Compound, Symmetry, Case, experiment, Theory, Remark, Result
half-Heusler LaPdBi, -, -, -, r2SCAN+rVV10, -, mean atomic volume 27.2 Å³/atom
Rb2PtTe2, "Immm, No. 71", -, -, HSEsol, -, theoretical electronic band gap 1.66 eV
LaRhC2, "Amm2, No. 38", -, -, r2SCAN, -, ρ 7.33 g/cm3; formation energy ΔEcp relative to the most competing phases 22 meV per atom; cohesive energy 6.58 eV/atom; N(EF) 0.15 per eV per atom
ScOs2B3, "Cmcm, No. 63", -, -, r2SCAN, -, theoretical electronic band gap 0.00 eV
lanthanum orthotantalate, "I41/amd, No. 141", -, -, HSE06, -, theoretical electronic band gap 6.06 eV
NaClF2, "R-3m, No. 166", -, -, HSE06, -, theoretical electronic band gap 4.14 eV
MgAl2ZrN4, "R-3m, No. 166", -, -, HSE06, -, theoretical electronic band gap 2.73 eV
DyMn6Al6, "Imm2, No. 44", -, -, r2SCAN, 4f moments left out, site magnetic moment (max.) 3.13 μB; saturation magnetic polarisation Js 0.00 T; modulus of the electron spin polarization P(EF) 0.0 %; min(E_non-FM) − EFM -155 meV per magnetic atom
YCr2Si2C, "P4/mmm, No. 123", -, -, r2SCAN, -, bulk modulus B 154 GPa
Sc2SnF8, Cmc21, -, -, r2SCAN+rVV10, -, bulk modulus B 30 GPa
LiFeF4, "I41md, No. 109", transition: Néel, -, "r2SCAN+U fit to orders, Monte Carlo", -, Néel temperature TN from a fit to the energies of magnetic orderings 101 K
K2RuSbO6, "R3, No. 146", -, -, r2SCAN, -, magnetization M 0.00 μB per atom
LaGdAu, "I4mm, No. 107", -, -, r2SCAN, -, shear modulus 24 GPa; E 63 GPa
CuRhTeSe3, "P-1, No. 2", -, -, r2SCAN, -, ρ 7.27 g/cm3; formation energy ΔEcp relative to the most competing phases 42 meV per atom; cohesive energy 3.49 eV/atom; N(EF) 0.30 per eV per atom
chromium antimony triselenide, "Pnma, No. 62", -, "net moment 0.6 μB/atom (at 1.8 K, by magnetometry, on a polycrystal)", r2SCAN, -, site magnetic moment (max.) 2.93 μB; saturation magnetic polarisation Js 0.29 T; min(E_non-FM) − EFM 1.8 meV per magnetic atom
Ba3Ni2TaO9, "Cm, No. 8", -, -, r2SCAN+U, -, ρ 6.85 g/cm3
Li2SrP4O12, "C2, No. 5", -, -, HSE06, -, mean atomic volume 13.6 Å³/atom
alpha-sodium aluminium hydride, -, -, volume 11.92 Å³/atom (diffraction), PBE, -, mean atomic volume 11.6 Å³/atom
LaBi, Fm-3m, no spin, -, r2SCAN, -, ρ 7.82 g/cm3; cohesive energy 4.42 eV/atom; N(EF) 0.066 per eV per atom
TiV2S4, "C2/m, No. 12", -, -, r2SCAN, -, ρ 3.86 g/cm3; formation energy ΔEcp relative to the most competing phases 33 meV per atom; cohesive energy 5.09 eV/atom; N(EF) 0.20 per eV per atom
KVMoO6, Pnma, -, -, G₀W₀@r2SCAN, -, theoretical difference between the direct and fundamental G0W0 band gaps without excitonic effects 0.02 eV
La2SbI2, "P-3m1, No. 164", -, -, r2SCAN+rVV10, -, mean atomic volume 39.3 Å³/atom
Ti2NiC2, I4/mmm, -, -, r2SCAN, -, ρ 5.51 g/cm3; cohesive energy 6.56 eV/atom; N(EF) 0.33 per eV per atom
Yb2VO4, "Pbca, No. 61", -, -, r2SCAN+U, -, site magnetic moment (max.) 1.57 μB; saturation magnetic polarisation Js 0.13 T; modulus of the electron spin polarization P(EF) 100 %